When L11 PtCu (R-3m, rhombohedral) is calculated with PET-OMAD-S (machine-learned potential), the mean atomic volume is 13.4 Å3/atom.
When Ni6As2P (P-6, hexagonal) (biaxial ε_∥ = +1.5%, (0001) plane) is calculated with SevenNet-l3i5 (machine-learned potential), the total energy per atom referenced to zero strain is 0.402 meV/atom and the mean in-plane stress (negative in compression) is -0.013 GPa.
We ran DFT-PBEsol on SrCu2O3 (Cmmm, orthorhombic) (biaxial ε_∥ = -2.4%, (010) plane) and found that its electronic density of states near the Fermi level (within about 0.2 eV) is 0.323 states/eV per atom, its total energy per atom referenced to zero strain is 9.699 meV/atom and its mean in-plane stress (negative in compression) is -4.607 GPa.
When ScSbSe2Te (R3m, rhombohedral) (uniaxial [1-100] strain of +2.25%) is calculated with r²SCAN+rVV10, the electron effective mass is 0.76 m_0.
When InAu7O4 (C2/m, monoclinic) is calculated with DFT (r2SCAN), the G_H is 4.80 GPa, the VRH-averaged elastic modulus E is 14.11 GPa, the Voigt-Reuss-Hill Poisson ratio ν_VRH is 0.471, the isotropic aggregate V_P is 2.734 km/s and the transverse acoustic velocity v_T in polycrystalline form is 0.643 km/s.
We ran DFT (r2SCAN) on KLaSiS4 (P21/m, monoclinic) (uniaxial [100] strain of -0.5%) and found that its mean atomic volume is 26.0 Å3/atom.
When CaAgAs (P-62m, hexagonal) (+1.6% biaxial strain in (0001), no Poisson relaxation) is calculated with PBE+D3(BJ) (remark: without LO-TO splitting), the highest Γ-point phonon frequency is 234 cm^-1.
We ran DFT-PBEsol on AgCu2Sn (Amm2, orthorhombic) (biaxial ε_∥ = -0.75%, (100) plane) and found that its length of lattice vector a is 4.406 angstrom, its b is 5.617 angstrom, its c-axis lattice parameter is 9.876 angstrom, its ρ is 9.610 g/cm3, its ⟨d_NN⟩ is 2.686 angstrom and its shortest bond length from Cu to its first coordination sphere is 2.610 angstrom.
We ran DFT (r2SCAN) on cubic CaZrO3 (Pm-3m) (at 1.5 GPa) and found that its calculated minimum direct band gap is 4.233 eV.
When NaLaTiTaO6 (F-43m, cubic) is calculated with DFT-PBEsol (remark: doubtful), the electronic density of states near the Fermi level (within about 0.2 eV) is 0.215 states/eV per atom.
We ran rigid-ion Morse (force field) on Ba2ZrTiO6 (P4/mmm, tetragonal) (uniaxial [110] strain of +2.4%) and found that its mean atomic volume is 14.0 Å3/atom.
We ran DFT (LDA) on N-phase NaNbO3 and found that its mean atomic volume is 11.5 Å3/atom. Measurements on it find a volume of 11.93 Å³/atom (84 K, diffraction).